DFT results

- tetragonal Ti4CN in I-4m2, 1/1 superlattice: DFT (r2SCAN) average volume per atom 13.0 A^3/atom
- LaFeGe3 in I4mm: DFT (PBEsol) average volume per atom 18.3 A^3/atom; vs measured: volume = 19.01 Å³/atom (295 K, diffraction)
- orthorhombic CrInFBrCl in Pmmm, 1/1 superlattice: DFT (r2SCAN) average volume per atom 22.3 A^3/atom
- hexagonal Ir2Ti2SiGe in P-6m2: PET-OMat-S (machine-learned potential) average volume per atom 14.9 A^3/atom